Simulation summary

| Crystal | Symmetry | measured | Functional | Result |
|---|---|---|---|---|
| Sr₂Pd₄ZnAs₃ | P4̄m2 | - | r2SCAN | n(Pd 4d) per atom summed over filled states 9.4; centre of gravity of the occupied Pd 4d states with respect to the Fermi energy -3.38 eV; n(Zn 3d) per atom summed over filled states 10; centre of gravity of the occupied Zn 3d states with respect to the Fermi energy -7.67 eV; n(As 4s) per atom summed over filled states 1.7; centre of gravity of the occupied As 4s states with respect to the Fermi energy -11.53 eV |
| C₁₂H₇FeNO₃S₃ | P2₁ | - | r2SCAN+rVV10 | shortest H–C bond length 1.08 Å; shortest C–O bond length 1.15 Å; shortest N–C bond length 1.35 Å; shortest C–C bond length 1.38 Å; shortest C–S bond length 1.68 Å; shortest Fe–C bond length 1.74 Å |
| YFe₂C₂ | Fddd | - | r2SCAN | imaginary part of the interband dielectric function at 3 eV 13; imaginary part of the interband dielectric function at 5 eV 10 |
| HfPd₅In₂ | I4/mmm | - | r2SCAN | imaginary part of the interband dielectric function at 3 eV 18; imaginary part of the interband dielectric function at 5 eV 8.0 |
| ScPd4Cu | C2/m | - | r2SCAN | product of resistivity and electron mean free path along the least favourable axis 24.6 ×10⁻¹⁶ Ω m² |
| NaFeCl₁₄ | P1 | - | r2SCAN+rVV10 | net spin moment 0.00 μB per atom |
| CaYCuTeS₂ | Cmcm | - | r2SCAN | band gap pressure coefficient 17.6 meV/GPa; theoretical volume deformation potential of the band gap aV -0.77 eV; theoretical hydrostatic deformation potential of the lowest direct gap (dE/d ln V) -0.77 eV; bulk modulus under hydrostatic loading 44.0 GPa |
| cubic CsMgPO₄·6H₂O | - | - | r2SCAN | stiffness matrix element C11 53.9 GPa; stiffness matrix element C12 47.6 GPa; stiffness matrix element C44 0.9 GPa |
| Rb₄Ca₃Br₁₀ | I4/mmm | - | r2SCAN with spin–orbit coupling | r2SCAN+SOC band gap 4.80 eV |
| ThZn2 | P6/mmm | - | r2SCAN | imaginary part of the interband dielectric function at 3 eV 6.4; imaginary part of the interband dielectric function at 5 eV 7.3 |
| C6H9ClN2O6S | P21 | - | r2SCAN+rVV10 shifted to the HSE06 gap | photon energy at which the direct absorption coefficient reaches 1 μm⁻¹ 5.19 eV; theoretical onset energy in excess of the band gap Eg 0.11 eV; photon energy at which the direct absorption coefficient reaches 10 μm⁻¹ 5.27 eV; linear absorption coefficient (direct transitions, 589 nm) 0.00 per μm; ideal solar cell efficiency for a 0.5 μm thick absorber with direct absorption only 0.0 % |
| manganese(II) tungstate | Cmcm | MnWO4 (P2/c): volume = 11.58 Å³/atom (diffraction) | r2SCAN+U | atomic volume 14.3 Å³/atom |
| CaY₃Ir | P2₁/m | - | r2SCAN | net magnetization 0.039 T; spin polarization at the Fermi level 3 % |
| HfTaCr | Imma | - | r2SCAN | modulus of rigidity (G) 49.4 GPa; modulus of elasticity in tension 131 GPa; transverse contraction ratio 0.33; density ρ 12.8 g/cm^3; bulk modulus under hydrostatic loading 126 GPa; AU 0.36 |
| Rb3TaPo2S2 | Fmm2 | - | r2SCAN+rVV10 | ΔE(VB1–VB2) 0.35 eV |
| Cs3PbPu2O9 | Cm | - | r2SCAN | E_hull 47 meV per atom; E_coh per atom 4.70 eV/atom; density ρ 7.32 g/cm^3; formation energy with SOC -2.279 eV/atom |
| Ba₂Mg | I4/mmm | - | r2SCAN | atomic volume 50.7 Å³/atom |
| Ba₂Eu₂BiAsO | I4mm | - | r2SCAN+rVV10 | magnitude of the Eu spin magnetic moment with spin-orbit coupling 6.62 Bohr magnetons; spin contribution to the total magnetic moment with SOC 13.93 μB per formula unit |
| RbYMnTe₃ | Cmcm | - | HSE06 | theoretical Eg^dir 2.32 eV; theoretical energy gap including spin-orbit interaction 2.02 eV |
| YScMn₂Ge₂C | Cm | - | r2SCAN | average Bader volume per Y atom 14.8 Å3; average Bader volume per Sc atom 11.5 Å3; average Bader volume per Mn atom 13.0 Å3; average Bader volume per Ge atom 23.4 Å3; average Bader volume per C atom 15.1 Å3 |
| La₂AgC | Cmcm | - | r2SCAN | formation enthalpy -0.23 eV/atom |
| Ni₄IrSn | C2/m | - | r2SCAN | Ni 3d partial density of states at the Fermi level per eV per Ni atom 0.73; Ir 5d partial density of states at the Fermi level per eV per Ir atom 1.07; Sn 5s partial density of states at the Fermi level per eV per Sn atom 0.054; Sn 5p partial density of states at the Fermi level per eV per Sn atom 0.18 |
| Rb2TiI6 | Fm-3m | - | r2SCAN+rVV10 | zz component of the Rb electric-field-gradient tensor in its principal axis system 0.00 ×10²¹ V/m²; zz component of the Ti electric-field-gradient tensor in its principal axis system 0.00 ×10²¹ V/m²; zz component of the I electric-field-gradient tensor in its principal axis system 28.5 ×10²¹ V/m²; quadrupole asymmetry parameter for iodine 0.00; I quadrupolar coupling constant CQ (absolute value) 474 MHz; highest pure quadrupole resonance frequency of iodine 142 MHz |
| LaMn2Ni3 | P6/mmm | - | r2SCAN | zz component of the La electric-field-gradient tensor in its principal axis system 4.44 ×10²¹ V/m²; quadrupole asymmetry parameter for lanthanum 0.00; La quadrupolar coupling constant CQ (absolute value) 22.1 MHz; highest pure quadrupole resonance frequency of lanthanum 4.74 MHz; zz component of the Mn electric-field-gradient tensor in its principal axis system -4.54 ×10²¹ V/m²; quadrupole asymmetry parameter for manganese 0.00 |
| RaSr₃Cl₈ | I4/mmm | - | r2SCAN+rVV10 | ΔE(VB1–VB2) 0.00 eV |
| ThH₂Cl₂ | R3̄m | - | r2SCAN+rVV10 | zz component of the Th electric-field-gradient tensor in its principal axis system 35.4 ×10²¹ V/m²; quadrupole asymmetry parameter for thorium 0.00; Th quadrupolar coupling constant CQ (absolute value) 2660 MHz; highest pure quadrupole resonance frequency of thorium 798 MHz; zz component of the H electric-field-gradient tensor in its principal axis system -0.56 ×10²¹ V/m²; quadrupole asymmetry parameter for hydrogen 0.00 |
| PdCu₂Zn₈ | Imm2 | - | r2SCAN | small-sphere absorption in water over the 400–700 nm range 15 μm²/μm³; small-sphere absorption in water over the 700–1350 nm range 2.9 μm²/μm³ |
| KPbPaS₄ | Imma | - | r2SCAN+rVV10 | me*[100] 2.8 m_0; effective mass of electrons along the crystallographic b axis 41 m_0 |
| LaMg2Cu2Ge2 | R-3m | - | r2SCAN | imaginary part of the interband dielectric function at 3 eV 19; imaginary part of the interband dielectric function at 5 eV 7.9 |
| manganese(III) bromide | P1̄ | - | r2SCAN+U+rVV10 | electron effective mass along an axis tilted 8 degrees from [110] 1.2 m_0; electron effective mass along an axis tilted 23 degrees from [011̄] 3.3 m_0 |
| Ca₂CuSb₂ | Cmc2₁ | - | r2SCAN+rVV10 | average Bader volume per Ca atom 14.9 Å3; average Bader volume per Cu atom 17.8 Å3; average Bader volume per Sb atom 42.7 Å3 |
| C11H9ClN4O4 | P-1 | - | r2SCAN+rVV10 | theoretical Eg^dir 2.44 eV |